Simulation summary

rock-salt MgSe
functional: GW (G0W0@LDA)
calculated band gap Eg: 2.77 eV
experiment: MgSe (zinc blende, F-43m): band gap 4.05 eV (300 K)

aluminum tin oxide Al2Sn2O7 [No. 12]
functional: GGA-PBEsol
remark: doubtful: it relaxed to a cell whose proportions differ from the given one's by over 8%
calculated min. direct gap: 1.743 eV

Cd4SSeTe2 [Pm]
functional: GGA-PBEsol
shortest bond length from Te to its first coordination sphere: 2.758 Å
longest Te bond length in the first coordination shell: 2.815 Å

Pt2Ni2SiGe3 [No. 6]
functional: PET-OMat-S (machine-learned potential)
remark: without LO-TO splitting
top zone-centre optical mode: 330 cm^-1

tin copper oxide SnCuO2, 2D form
functional: r2SCAN meta-GGA
remark: without LO-TO splitting
top zone-centre optical mode: 582 cm^-1

Ge3Si3N8 [No. 146], -3.6% equibiaxial strain in (0001), other strain components zero
functional: GGA-PBEsol
calculated min. direct gap: 3.599 eV

AgBiSCl2 [No. 63]
functional: r2SCAN meta-GGA
CBM effective mass: 0.38 m_e

GeTiCSn [No. 25], +0.5% equibiaxial strain in (001)
functional: PET-OMAD-S (machine-learned potential)
volume: 19.1 Å^3/atom

indium gallium aluminum arsenide In3Ga4AlAs8 [No. 6], -1% equibiaxial strain in (001)
functional: GGA-PBE
strain energy per atom: 2.010 meV atom⁻¹
half-trace of the in-plane stress tensor (compression negative): -1.191 GPa

rhodium platinum oxide RhPtO4 [No. 47], -2.4% equibiaxial strain in (001)
functional: SevenNet-0 (machine-learned potential)
volume: 10.8 Å^3/atom

Tb-Co-Ga compound Tb4CoGa12 [No. 229]
functional: GGA-PBE
remark: 4f levels left out
calculated E_CBM − E_VBM over the mesh k-points only (may exceed the true Eg, taken as 0 if below 0.1 eV): 0.00 eV

titanium niobium vanadium nitride TiNb4VN6 [No. 25], under 4 GPa
functional: r2SCAN meta-GGA
calculated band gap Eg: 0.00 eV

SbVSe4 [P-6m2]
functional: DFT-LDA
remark: doubtful: it includes the strain energy of another functional's geometry
heat of formation: -0.26 eV/atom

YGaSc2In2N6 [No. 5], under 2 GPa
functional: DFT-LDA
calculated band gap Eg: 1.65 eV

Sn2SiC [No. 160], under 6 GPa
functional: rev-vdW-DF2
mean density of states in a window of roughly ±0.2 eV centred on EF: 0.356 states/eV per atom
Fermi velocity averaged over the Fermi surface: 7.884 10⁵ m/s

Ti2SiGe [No. 47], +3.38% shear, axes [001] and [010]
functional: DFT-LDA
mean density of states in a window of roughly ±0.2 eV centred on EF: 0.558 states/eV per atom
strain energy per atom: -1.647 meV atom⁻¹
shear stress τ: -0.800 GPa

GeP2Te4 [I-4m2]
functional: GGA-PBE
remark: doubtful: it includes the strain energy of another functional's geometry
heat of formation: 0.23 eV/atom

wurtzite CuCl [P63mc], -3% biaxial strain in the (0001) plane
functional: GFN1-xTB (tight binding)
strain energy per atom: 8.330 meV atom⁻¹
half-trace of the in-plane stress tensor (compression negative): -2.071 GPa

Hg2SeTe [No. 160], under 6 GPa
functional: GGA-PBEsol
unit-cell parameter a: 4.330 Å
unit cell dimension c: 21.23 Å
D_calc: 8.785 g/cm³
mean nearest-neighbour distance: 2.613 Å
shortest bond length from Hg to its first coordination sphere: 2.570 Å
longest Hg bond length in the first coordination shell: 2.729 Å

rock-salt SnTe [No. 225]
functional: GGA-PBE
volume: 32.7 Å^3/atom
experiment: volume 31.55 Å³/atom (diffraction)

MgZn [Pmma]
functional: vdW-DF-cx
mean density of states in a window of roughly ±0.2 eV centred on EF: 0.304 states/eV per atom
Fermi velocity averaged over the Fermi surface: 9.790 10⁵ m/s

Zr5CrN6 [Pmmm]
functional: PET-OMat-S (machine-learned potential)
B0: 230 GPa

FeAsCl [No. 31]
functional: GGA-PBE
minimum optical phonon frequency ω_min at the Γ point (imaginary modes negative): 107.5 cm^-1

NbWReS6, sheet, +2.4% biaxial strain in its plane
functional: r2SCAN meta-GGA
remark: doubtful
CBM effective mass: 1.13 m_e

ZrSi2N4 [No. 160]
functional: GGA-PBE
CBM effective mass: 0.85 m_e

In3BAs4 [No. 6], ε_[010] = +1.5%, uniaxial
functional: GGA-PBE
unit-cell parameter a: 6.788 Å
b: 4.160 Å
unit cell dimension c: 7.171 Å
D_calc: 5.370 g/cm³
mean nearest-neighbour distance: 2.394 Å
shortest bond length from B to its first coordination sphere: 2.098 Å

MgCdGe2O4 [No. 99]
functional: rev-vdW-DF2
volume: 13.8 Å^3/atom

Ga5As4Sb [No. 8], ε_[010] = +4.5%, uniaxial
functional: GGA-PBEsol
longest Sb bond length in the first coordination shell: 2.630 Å
average transverse strain: -1.108 %

palladium tantalum niobium sulfide PdTaNbS6, 2D form
functional: DFT-LDA
heat of formation: -0.97 eV/atom

Ir2AgCuAl12 [P3m1], at 10 GPa
functional: WC
calculated band gap Eg: 0.00 eV

EuCO3 [No. 160], under 12 GPa
functional: HSE06 hybrid DFT
net magnetization: 1.40 μB/atom

Cd8Se3Te5 [No. 6], ε_[010] = -1.2%, uniaxial
functional: r2SCAN meta-GGA
unit-cell parameter a: 7.881 Å
b: 4.475 Å
unit cell dimension c: 15.03 Å
D_calc: 5.637 g/cm³
mean nearest-neighbour distance: 2.723 Å
shortest bond length from Te to its first coordination sphere: 2.794 Å